DFT results

According to r²SCAN, MoN (molybdenum mononitride) (#14) has a calculated band gap of 0.00 eV. Measurements on MoN (hexagonal, ordered, P63mc) find a band gap of 0 eV (a metal, no gap).
At the r2SCAN+rVV10 level, Hg3Br5Cl (Cmc21) shows a calculated band gap of 2.64 eV.
According to r2SCAN+rVV10, NaInSe2 (#166) has a calculated band gap of 1.47 eV.
At the r²SCAN level, Na3NpO4 (Fmmm) shows a calculated band gap of 1.14 eV.
According to HSE, InI (indium monoiodide) (#129) has a calculated band gap of 1.33 eV.
According to r2SCAN+rVV10, KEuCl3 (Cmcm) has a calculated band gap of 1.23 eV.
According to r2SCAN+rVV10, CsSbS2 (#14) has a calculated band gap of 2.15 eV.
According to HSE, CuGaS2 (copper thiogallate) (#33) has a calculated band gap of 2.27 eV. Experiment gives CuGaS2 (I-42d) a band gap of 2.5 eV (10 K, free-exciton photoluminescence).
At the HSE level, BiRhTe (#198) shows a calculated band gap of 0.37 eV.
At the r²SCAN level, LiV3O4 (#139) shows a calculated band gap of 0.20 eV.
According to r2SCAN+U, TlCrO3 (Pnma) has a calculated band gap of 0.49 eV.
According to HSE, FrIF (#139) has a calculated band gap of 2.79 eV.